{"compound": "CoIrMgSn", "space_group": "F-43m", "method": "DFT (PBEsol)", "atomic volume [A^3/atom]": 14.8}
{"compound": "OPbSn3", "space_group": "Cmcm", "method": "DFT (PBEsol)", "atomic volume [A^3/atom]": 23.0}
{"compound": "ordered InP0.5Sb0.5", "space_group": "P-4m2", "system": "under 3 GPa", "method": "DFT (LDA)", "atomic volume [A^3/atom]": 22.3}
{"compound": "CeGe3Ir", "space_group": "I4mm", "method": "SevenNet-0 (machine-learned potential)", "atomic volume [A^3/atom]": 19.8}
{"compound": "S", "space_group": "P3_221", "experimental value": "S (Fddd): volume = 26.15 Å³/atom (293 K, diffraction)", "method": "rev-vdW-DF2", "remark": "doubtful: it relaxed to a cell whose proportions differ from the given one's by over 8%", "atomic volume [A^3/atom]": 23.7}
{"compound": "Cl2OSSr2", "space_group": "C2", "method": "r2SCAN+D3(BJ)", "atomic volume [A^3/atom]": 24.4}
{"compound": "F2H4NiO2", "space_group": "C2/m", "method": "rev-vdW-DF2", "atomic volume [A^3/atom]": 8.1}
{"compound": "Co3IrNi2", "space_group": "Amm2", "method": "SevenNet-0 (machine-learned potential)", "atomic volume [A^3/atom]": 11.5}